Computed values

1. orthorhombic Ag4BaSe3 [Cmcm, orthorhombic]: HSE06 calculated smallest direct gap 0.838 eV
2. trigonal Zn6STe5 [P3m1, trigonal], +3% biaxial strain in the (10-10) plane: GW (G₀W₀@PBEsol) calculated smallest direct gap 1.022 eV
3. Ag2SnSSe2 [Cmc21], +2.25% shear strain between [010] and [100]: B3PW91 calculated smallest direct gap 1.286 eV
4. monoclinic Al3Ga4As7 [C2, monoclinic], C2 order with 48% unlike pairs: HSE06@PBE calculated smallest direct gap 1.784 eV
5. alpha-N [Pa-3, cubic], +0.75% shear strain between [001] and [110]: DD-r2SCANH calculated smallest direct gap 14.57 eV [experiment: N2 (Pa-3): optical gap = 8.5 eV (film, 6 K, VUV absorption)]
6. trigonal ZrLiNaF6 [P312, trigonal], on the lattice of NaLiTiF6: r²SCAN calculated smallest direct gap 7.631 eV
7. CsMg3ZnPAs2 [Pmm2], -1% biaxial strain in the (010) plane: SCAN0 calculated smallest direct gap 2.551 eV, median energy of the optical transitions 5.731 eV
8. trigonal ULi4Cs2O6 [P-3m1, trigonal]: TASK calculated smallest direct gap 2.740 eV
9. trigonal SrBa3Ge2O6 [P-3m1, trigonal], +2% biaxial strain in the (10-10) plane: HSE06 calculated smallest direct gap 2.990 eV, hole mass (harmonic mean over directions) 0.918 m_e, energy relative to the unstrained cell 3.833 meV/atom, mean in-plane stress, positive in tension 1.817 GPa
10. Ga4BPAs4 [Imm2]: r2SCAN0 calculated smallest direct gap 1.791 eV
11. CaO6Cl2 [C2/c]: r²SCAN calculated smallest direct gap 5.415 eV
12. MgZn5Se2Te4 [P3m1], on the lattice of MgCd5Se2Te4: HSE06 calculated smallest direct gap 1.114 eV
13. trigonal Zn2BeSeTe2 [P3m1, trigonal]: r²SCAN calculated smallest direct gap 1.411 eV
14. Mg2AsP7 [P1]: LDA calculated smallest direct gap 0.549 eV
15. 8H-SiC, +1.8% shear strain between [11-20] and [1-100]: evGW0@r2SCAN calculated smallest direct gap 3.844 eV, median energy of the optical transitions 8.660 eV [experiment: unstrained SiC (cubic, F-43m): smallest direct gap = 6.0 eV (300 K)]
16. orthorhombic AlHgNO [Pmma, orthorhombic]: DD-PBE0 calculated smallest direct gap 3.641 eV